Simulation summary

When rhombohedral B2NP (R3m, No. 160) ((11-20) in-plane biaxial strain of +1.6%) is calculated with DFT (LDA) (remark: doubtful: the gap is so narrow that the bands may be crossed or inverted), the computed minimum direct energy gap is 1.389 eV.
When rhombohedral CrCoO3 (R3c, No. 161) is calculated with PET-OMat-S (machine-learned potential) (remark: not the ground state), the bulk modulus is 193 GPa.
We ran DFT-PBEsol on orthorhombic ZrS2 (zirconium disulfide) (Pca21, No. 29) and found that its computed minimum direct energy gap is 1.110 eV.
When Ge8STe7 (Pmmm) is calculated with DFT-PBEsol, the formation enthalpy is -0.09 eV/atom.
When TaC (P63/mmc) (at 3 GPa) is calculated with DFT-PBE, the computed electronic band gap is 0.00 eV.
When VZrC2 (P4/mmm) is calculated with DFT-PBE, the bulk modulus is 241 GPa.
We ran Stillinger-Weber (force field) on orthorhombic ordered Cd0.25Zn0.75S0.25Te0.75 (Pmm2, No. 25) and found that its V/N is 27.3 Å³/atom.
When alpha-sodium hydroxide (Cmcm, No. 63) (uniaxial strain ε = -1.5% along [010]) is calculated with DFT-PBE, the cell length a is 3.440 Å, the cell parameter along the c axis is 3.423 Å, the density is 1.997 g/cm3, the average distance from each atom to its closest neighbor is 1.423 Å, the d_min(Na–first shell) is 2.324 Å and the longest center-to-vertex distance in the Na coordination polyhedron is 2.449 Å. Measurements on NaOH (alpha, orthorhombic, Cmcm) find a = 3.404 Å (300 K, Cmcm setting, synchrotron powder X-ray diffraction, on the paper's own axes). Measurements on unstrained NaOH (Cmcm) find a density of 2.03 g/cm³.
When trigonal BeCd2Te3 (P3m1, No. 156) is calculated with DFT-PBEsol (remark: without LO-TO splitting), the maximum zone-center phonon frequency (no LO-TO splitting) is 462 cm-1.
When tetragonal ZnGeO2 (P4mm, No. 99) (P = 1 GPa) is calculated with mBJ, the electron effective mass is 0.43 m_0.
When hexagonal Ta3Co3Ge2Si (P-6, No. 174) is calculated with DFT-PBEsol, the formation enthalpy is -0.50 eV/atom.
We ran revPBE on hexagonal GaN (gallium nitride) (P63/mmc, No. 194) (remark: doubtful: it includes the strain energy of another functional's geometry) and found that its ΔE relative to the WZ phase is 621.0 meV/atom.
We ran DFT-PBEsol on a sheet of VSe2 (vanadium diselenide) and found that its highest spin magnetic moment among all atomic sites is 0.867 Bohr magnetons.
We ran revTPSS on tetragonal Sr2Fe2OS2F2 (I4/mmm, No. 139) (uniaxial strain ε = -1% along [100]) and found that its density of states within about 0.2 eV of the Fermi energy is 0.330 states/eV per atom, its electron spin polarization in an energy window around E_F is -48.38 % and its highest spin magnetic moment among all atomic sites is 3.454 Bohr magnetons. Experiment gives Sr2Fe2OS2F2 (I4/mmm) an ordered moment of 3.3 μB (for Fe, give or take 0.1, taking the structure to be a non-collinear two-k one, at 12 to 20 K, by neutron diffraction, on a powder).
We ran rev-vdW-DF2 on hexagonal TaWS4 (P-6m2, No. 187) ((0001) in-plane biaxial strain of +1.5%) and found that its computed electronic band gap is 0.00 eV.
When CdSn2CuO4 (Pmm2) (at 6 GPa) is calculated with PBE+rVV10L, the density of states within about 0.2 eV of the Fermi energy is 0.495 states/eV per atom.